{"formula": "BaSrTi2O6", "sg": "P4/mmm", "case": "+3.6% biaxial strain in the (110) plane, other dimensions held", "xc": "LDA", "theoretical band gap [eV]": 1.5, "observed": "Ba0.5Sr0.5TiO3 (alloy, Pm-3m): optical gap 3.05 eV (film, spin-coated at 5500 rpm on Si(100), annealed 850 C, reflectance Tauc plot)"}
{"formula": "PbSnC2", "sg": "P3m1", "xc": "r2SCAN", "E_form [eV/atom]": 1.0}
{"formula": "SrCu2Sb2", "sg": "P4/nmm", "case": "-1% equibiaxial strain in (001)", "xc": "r2SCAN", "theoretical band gap [eV]": 0.0, "observed": "unstrained SrCu2Sb2 (P4/nmm): band gap 0 eV (a metal, no gap)"}
{"formula": "HfTaSe4", "case": "sheet, uniaxial ΔL/L0 = +2% along the in-plane direction orthogonal to a shortest lattice vector", "xc": "PBEsol", "electron work function [eV]": 4.9}
{"formula": "normal spinel Mg2TiO4", "sg": "Fd-3m", "xc": "PET-OMat-S+D3(BJ) (machine-learned potential)", "volume [Å³/atom]": 11}
{"formula": "Al5Ga3N8", "sg": "P-4", "case": "-3.6% biaxial strain in the (100) plane", "xc": "PET-OMat-S (machine-learned potential)", "E_strained − E_unstrained [meV/atom]": 27.11, "mean biaxial stress (tension positive) [GPa]": -11.40}
{"formula": "Al2S3", "sg": "R-3c", "case": "-3% equibiaxial strain in (0001)", "xc": "PBE", "unit-cell parameter a [angstrom]": 5.891, "lattice parameter c [angstrom]": 16.75, "density [g/cm^3]": 2.972, "mean nearest-neighbour distance [angstrom]": 2.351, "minimum distance from Al to its nearest neighbors [angstrom]": 2.351, "maximum distance from Al to its first-shell neighbors [angstrom]": 2.438, "observed": "unstrained Al2S3 (γ, R-3c): density 2.36 g/cm³"}
{"formula": "ZrSi2O6", "sg": "C222", "case": "+3.6% biaxial strain in the (001) plane", "xc": "rigid-ion Morse (force field)", "volume [Å³/atom]": 18}
{"formula": "KAgBr2", "sg": "P-3m1", "xc": "PBEsol", "lowest ω_opt(Γ) (< 0 if imaginary) [cm-1]": 63.50}
{"formula": "rutile-type FeF2", "xc": "r2SCAN", "remark": "without LO-TO splitting", "maximum zone-center phonon frequency (no LO-TO splitting) [cm-1]": 508, "observed": "highest zone-centre phonon 494 cm⁻¹ (Raman)"}
{"formula": "SnGeTe2", "sg": "C2/m", "xc": "PBE", "volume [Å³/atom]": 30}
{"formula": "Mg8S4Te3Se", "sg": "P3m1", "xc": "PET-OMat-S (machine-learned potential)", "volume [Å³/atom]": 27}